First-principles data

DFT (LDA) gives cubic LaAlO$_{3}$ (remark: without LO-TO splitting) an ω$_{max}$(Γ) of 702 cm^-1.

Stillinger-Weber (force field) gives HgZnSSe (P3m1, No. 156) a V/N of 24.0 Å^3/atom.

DFT (PBEsol) predicts that PbSiGe$_{2}$ (P$\bar{4}$m2, No. 115) has an electronic density of states near the Fermi level (within about 0.2 eV) of 0.091 states/eV per atom.

DFT (PBE) predicts that SrMgS$_{2}$ (R$\bar{3}$m, No. 166) has a V/N of 22.5 Å^3/atom.

DFT (r2SCAN) gives rock-salt LiH a V/N of 8.2 Å^3/atom. In experiments on it, the volume is 8.45 Å³/atom (diffraction).

GFN1-xTB (tight binding) predicts that wurtzite CuCl (P6$_{3}$mc, No. 186) (remark: without LO-TO splitting) has an ω$_{max}$(Γ) of 255 cm^-1. Measurements on CuCl (F-43m) find a highest zone-centre phonon of 166 cm⁻¹ (4.2 K, inelastic neutron scattering).

MACE-MPA-0+D3(BJ) (machine-learned potential) gives MgCdZnO3 (Cm) (+1% uniaxial strain along [001]) an E(ε) − E(0) of 0.179 meV per atom and an applied uniaxial stress (σ > 0 for tension) of 0.437 GPa.

DFT (PBEsol) predicts that ordered Ga$_{0.75}$Al$_{0.25}$P (P3m1, No. 156) has a calculated electronic band gap of 1.35 eV.

GFN1-xTB (tight binding) gives ordered AlP$_{0.5}$As$_{0.5}$ (P3m1, No. 156) (+1.5% uniaxial strain along [11-20], other dimensions held) an E(ε) − E(0) of 1.769 meV per atom and an applied uniaxial stress (σ > 0 for tension) of 1.720 GPa.

PBE0 gives Ga2Al2PSb3 (Pm) (+1.5% biaxial strain in the (001) plane) a calculated smallest direct gap of 1.049 eV.

WC gives LiCdPtSn (F$\bar{4}$3m, No. 216) (on the lattice of LiMgPtSn) an electronic density of states near the Fermi level (within about 0.2 eV) of 0.257 states/eV per atom and a ⟨v$_{F}$⟩ of 10.03 10⁵ m/s.

DFT (PBE) gives ordered Hg$_{0.5}$Zn$_{0.5}$S (R3m, No. 160) a Hill-averaged shear modulus G$_{H}$ of 21.39 GPa, a Young's modulus (Voigt–Reuss–Hill average) of 57.11 GPa, an elastic tensor component C$_{11}$ of 86.87 GPa, an elastic tensor component C$_{12}$ of 40.24 GPa and an elastic tensor component C$_{13}$ of 39.90 GPa.

DFT (PBEsol) gives Sr2ZrTiO6 (I4/m) (-1.5% biaxial strain in the (110) plane) (remark: doubtful: the result may have an error that comes from the set-up or the analysis) an electron band mass of 0.76 m0.

DFT (PBEsol) predicts that Ta$_{2}$CoCu (P4/mmm, No. 123) has an electronic density of states near the Fermi level (within about 0.2 eV) of 1.050 states/eV per atom and a ⟨v$_{F}$⟩ of 3.356 10⁵ m/s.

DFT (PBEsol) predicts that Fe2Mn2Ni (I4mm) (remark: not the ground state) has a magnetic moment of 1.54 μB per atom.

DFT (PBEsol) gives a freestanding sheet of HgSnCl$_{4}$ a calculated electronic band gap of 1.80 eV.

DFT (PBEsol) gives RuAl$_{2}$ (I4/mmm, No. 139) a lattice parameter along the a axis of 3.126 Å, a length of lattice vector c of 8.432 Å, a crystallographic density D$_{x}$ of 6.248 g cm⁻³, an average nearest-neighbour interatomic distance of 2.586 Å, a minimum first-shell distance around Al of 2.586 Å and a d$_{max}$ from Al to its first coordination shell of 3.126 Å. As measured, RuAl2 (Fddd) has a density of 6.206 g/cm³ (X-ray).

DFT (r2SCAN) predicts that ordered Ca$_{2}$Sb$_{0.5}$As$_{0.5}$ (I4mm, No. 107) has a V/N of 29.6 Å^3/atom.

PBE+U gives Mg$_{2}$CrBiO$_{6}$ (Cmcm, No. 63) a formation enthalpy of -2.28 eV atom⁻¹.

PBE+D3(BJ) gives Al$_{3}$B$_{3}$N$_{5}$P (P3m1, No. 156) an electron band mass of 0.51 m0.

DFT (PBEsol) gives VNbO$_{4}$ (I$\bar{4}$m2, No. 119) (-1% biaxial strain in the (001) plane) a lattice parameter along the a axis of 3.818 Å, a length of lattice vector c of 9.817 Å, a crystallographic density D$_{x}$ of 4.823 g cm⁻³, an average nearest-neighbour interatomic distance of 1.957 Å, a minimum first-shell distance around V of 1.959 Å and a d$_{max}$ from V to its first coordination shell of 2.032 Å.

MS2 predicts that WMo$_{3}$S$_{4}$Te$_{4}$ (Pm, No. 6) (+3% biaxial strain in the (001) plane) has a hole effective mass (harmonic mean over directions) of 0.909 m0.

optB88-vdW gives trigonal Se (P3221) (-3.6% biaxial strain in the (0001) plane) a V/N of 25.6 Å^3/atom. In experiments on unstrained Se (P3221), the volume is 27.10 Å³/atom (diffraction).

DFT (PBE) gives SnSi$_{2}$O$_{6}$ (C222, No. 21) (on the lattice of GeSi2O6) a calculated electronic band gap of 3.60 eV.